Within PBE, KTiHf2O6 (C2/m) is found to have a calculated band-gap energy of 0.15 eV.
Within GW (G0W0 from PBE), CsSnClI₂ (Pmmm) (-1.5% uniaxial strain along [010], other dimensions held) is found to have a calculated band-gap energy of 2.56 eV.
ordered Zn₀.₅Cd₀.₅Te (P3m1) (-2.25% uniaxial strain along [11-20]) was studied in HSE06@PBE, where its calculated band-gap energy equals 1.25 eV.
Zn₃STe₂ (P3m1) was studied in HSE06@PBE, where its calculated band-gap energy equals 1.23 eV.
Within PBEsol+D3, CdIn (Cmmm) is found to have a calculated band-gap energy of 0.00 eV.
Fe₇Pd (Cmmm) (-1% uniaxial strain along [100]) was studied in PBE, where its calculated band-gap energy equals 0.00 eV.
Within HSE06@PBE, a sheet of Mo2S3Se (+1.5% uniaxial strain along a shortest lattice vector) is found to have a calculated band-gap energy of 2.03 eV.
Within PBEsol, Mg₃CdZn₂S₆ (P3m1) is found to have a calculated band-gap energy of 1.99 eV.
Experimentally, unstrained AlP (F-43m) has a band gap of 2.5 eV (4 K, excitonic edge of the indirect gap). AlP (P63mc) (on the lattice of AlAs) was studied in PBEsol, where its calculated band-gap energy equals 1.91 eV.
Experimentally, unstrained LiCl (Fm-3m) has a band gap of 9.4 eV. wurtzite LiCl (-0.8% uniaxial strain along [0001]) was studied in PBE0, where its calculated band-gap energy equals 8.01 eV.
LuAuSn (P6₃mc) (at 1.5 GPa) was studied in TPSS, where its calculated band-gap energy equals 0.00 eV.
Within WC, cubic CsSnBr3 (Pm-3m) is found to have a calculated band-gap energy of 0.43 eV.
Zn3InAlO6 (R3m) (at 7.5 GPa) was studied in PBE, where its calculated band-gap energy equals 0.00 eV.
Experiment gives GaN (P63mc) a band gap of 3.4 eV (wurtzite, optical). GaN was studied in PBE+D3(BJ)+SOC, where its calculated band-gap energy equals 2.05 eV.
Within HSE06, ordered WS₁.₅Se₀.₅ (P3̄m1) is found to have a calculated band-gap energy of 1.36 eV.
As measured, BaTiO3 (P4mm) has a band gap of 3.3 eV (n-type). Within GW (G0W0 from LDA), tetragonal BaTiO₃ is found to have a calculated band-gap energy of 3.39 eV.